First-principles data

compound	symmetry	system	method	remark	Debye temperature from elastic constants [K]	observed
MoCo2Al	P4/mmm, #123	-	GGA-PBEsol	-	599.5	-
NbSb2	C2/m, #12	-	GGA-PBEsol	-	353.4	-
ZrSi2	Cmcm, #63	-	GGA-PBEsol	-	588.0	Debye temperature 678 K
AlBP2	P-4m2, #115	-	PET-OMAD-S (machine-learned potential)	-	635.6	-
C54-TiSi2	-	pressure: 8 GPa	GGA-PBEsol	-	771.1	TiSi2 (Fddd) at ambient pressure: Debye temperature 662 K (single crystal, calorimetric, T^3 term of the specific heat)
TiSiC2	P-4m2, #115	-	LDA	-	597.0	-
AuCuSn2	P-3m1, #164	-	r²SCAN	-	218.2	-
L10 PdAu	-	-	GGA-PBEsol	doubtful	239.5	-
anatase TiO2	-	pressure: 5 GPa	GGA-PBEsol	-	578.2	TiO2 (rutile, P42/mnm) at ambient pressure: Debye temperature 752 K (350 to 700 K, calorimetric, average from high-temperature heat capacity, heat capacity Debye fit)
4H-ZnS	P63mc	started as P63mc	PET-OMAD-S (machine-learned potential)	-	354.4	ZnS (sphalerite, F-43m): Debye temperature 310 K
MoSiC2	P-4m2	-	GGA-PBEsol	-	522.3	-
TiNbCN	P4/mmm, #123	-	r²SCAN	-	828.1	-